Simulation summary

With DFT-r2SCAN, we obtain for tetragonal V3B2 [P4/mbm] (under +4.5% shear between [001] and [100]) a density of states within about 0.2 eV of the Fermi level of 0.330 states/eV per atom, an energy relative to the unstrained cell of 13.96 meV/atom and a shear stress of 10.14 GPa.

Calculations on GaSc6InN8 [C2/m] with SevenNet-0 (machine-learned potential) yield a bulk modulus of 196 GPa.

Calculations on alpha-GeSe (-3% [001] uniaxial strain) with GW (G0W0@PBEsol) yield a theoretical smallest direct gap of 0.956 eV. Experiment gives unstrained GeSe (Pnma) a smallest direct gap of 1.15 eV (single crystal, room-temperature absorption).

Calculations on monoclinic GaIn5P3As3 [Cm] with DFT-PBEsol yield a lattice constant a of 13.87 Å, a lattice constant b of 4.177 Å, a lattice constant c of 11.84 Å, a density of 5.150 g/cm³, a mean distance to the nearest neighbour of 2.516 Å and a β of the conventional cell of 115.3 °.

With LAK, we obtain for tetragonal SnHf2SiO8 [I-4m2] (-4.5% biaxial strain in (110), no Poisson relaxation) an electron effective mass of 0.61 m_e.

Calculations on orthorhombic NiIrTi2Si2 [Pmn21] (+3% biaxial strain in (100), no Poisson relaxation) with CHGNet 0.3.0 (machine-learned potential) yield an energy relative to the unstrained cell of 27.52 meV/atom and a mean in-plane stress, positive in tension of 9.847 GPa.

Calculations on tetragonal WSi2 [I4/mmm] (biaxial ε∥ = -1%, (100) plane) with MACE-MPA-0 (machine-learned potential) yield a lowest optical phonon at the zone centre (negative if imaginary) of 248.1 cm⁻¹.

Calculations on rhombohedral WZrN2 [R-3m] with PET-OMAD-S (machine-learned potential) yield a formation energy of -1.0 eV/atom.

Calculations on hexagonal CrSi2 [P6422] with DFT-PBE (remark: without LO-TO splitting) yield a highest zone-center phonon of 466 cm-1. When it is measured, the highest zone-centre phonon is 456 cm⁻¹ (the highest Raman-active mode, at 295 K, by Raman spectroscopy, on a single crystal).

Calculations on trigonal AlLiS2 [P3m1] (biaxial ε∥ = +1.5%, (0001) plane) with PET-OMat-S (machine-learned potential) yield an energy relative to the unstrained cell of 3.067 meV/atom and a mean in-plane stress, positive in tension of 1.685 GPa.

With MS2, we obtain for monoclinic SnGeSi4O12 [C2] (biaxial ε∥ = -2.4%, (001) plane) (remark: doubtful: it includes the strain energy of another functional's geometry) an energy relative to the unstrained cell of 3.821 meV/atom.

Calculations on FeCo2Ni3 [P2/m] with DFT (LDA) yield a shortest distance from Co to its first shell of neighbours of 2.402 Å and a longest distance from Co to its first shell of neighbours of 2.449 Å.

Calculations on orthorhombic CdPb3S4 [Pmmm] with PW91 (remark: doubtful: the gap is so narrow that the bands may be crossed or inverted) yield a theoretical smallest direct gap of 0.265 eV.

With SCAN, we obtain for orthorhombic SnZrGe2O8 [Cmmm] an electron effective mass of 0.32 m_e.

Calculations on hexagonal SnCu2Au [P-6m2] with SevenNet-l3i5 (machine-learned potential) yield a formation energy of 0.1 eV/atom.

With DFT-PBEsol, we obtain for monoclinic Si2CGe [Pm] (under 4.5 GPa pressure) a volume of 15 Å³/atom.